- Mn (Fmmm), at 20 GPa: LAK electronic density of states near the Fermi level (within about 0.4 eV) 1.035 states/eV per atom, maximum spin magnetic moment on a single atom 2.315 μB; vs observed: Mn (α (A12), I-43m) at ambient pressure: ordered moment 0.5 μB (for Mn, 24g1 site)
- LuTaO$_{4}$ (P$\bar{4}$m2): r2SCAN atomic volume 11.1 Å3/atom; vs observed: LuTaO4 (P2/c): volume 11.92 Å³/atom (diffraction)
- NaLiNb$_{2}$O$_{6}$ (R3), +1.6% biaxial strain in the (11-20) plane: RPBE (remark: doubtful) reciprocal of the direction-averaged inverse hole effective mass 2.728 m0
- PtTl$_{4}$ (Im$\bar{3}$m), at 2 GPa: PW91 electronic density of states near the Fermi level (within about 0.2 eV) 0.576 states/eV per atom
- TiNbO$_{4}$ (Pmma): r2SCAN distance from niobium to the furthest atom in its first coordination sphere 2.072 angstrom
- FeSi$_{2}$ (P6/mmm): PBEsol (remark: doubtful) electronic density of states near the Fermi level (within about 0.2 eV) 0.972 states/eV per atom, average Fermi velocity 2.842 10⁵ m/s, energy difference ΔE with respect to the P4/mmm phase 758.7 meV per atom
- CrMnTe$_{2}$ (R3m): PBE lattice parameter a 4.432 angstrom, lattice constant c 22.14 angstrom, density 4.791 g/cm3, average nearest-neighbor distance 2.721 angstrom
- ThCr2Si2-type BaCo$_{2}$As$_{2}$, spins alternating (001) planes: LDA electronic density of states near the Fermi level (within about 0.4 eV) 0.850 states/eV per atom, maximum spin magnetic moment on a single atom 0.393 μB